crystal  symmetry  case  method  remark  result  lab value
monoclinic titania  C2/m  on the lattice of HfO2  TPSSh  -  calculated E_gap 2.89 eV  TiO2 (TiO2(B)): band gap 3.0 eV (n-type)
rhombohedral CsLi2BiBr6  R-3  +0.5% biaxial strain in the (10-10) plane  r2SCAN  -  mean atomic volume 37.6 Å³ per atom  -
monoclinic VNi  P2/m  on the lattice of VRh  HSE06  -  calculated E_gap 0.00 eV  -
wolframite-type nickel molybdate  -  +2% biaxial strain in the (010) plane  PBEsol  not the ground state; without LO-TO splitting  top zone-centre optical mode 768 1/cm  unstrained NiMoO4 (P2/c): highest zone-centre phonon 852 cm⁻¹ (polycrystal, 295 K, Raman spectroscopy)
K2CaMgAs2  P-4m2  -  N12  doubtful  hole effective mass (harmonic mean over directions) 1.757 m0  -
monoclinic Mg4STe3  Cm  -  r2SCAN  -  length of lattice vector a 14.68 Å; unit-cell edge length b 4.426 Å; cell parameter along the c axis 7.667 Å; density 3.469 g/cm3; average nearest-neighbor distance 2.628 Å; interaxial angle β in the conventional cell 100.3 degrees  -
tetragonal In3Ge  I4/mmm  -  PET-OMat-S (machine-learned potential)  doubtful: it relaxed to a cell whose proportions differ from the given one's by over 8%  lowest zone-center optical phonon frequency (negative if imaginary) 33.91 1/cm  -
monoclinic SrCa5O6  C2/m  -1% biaxial strain in the (001) plane  r2SCAN  without LO-TO splitting  top zone-centre optical mode 488 1/cm  -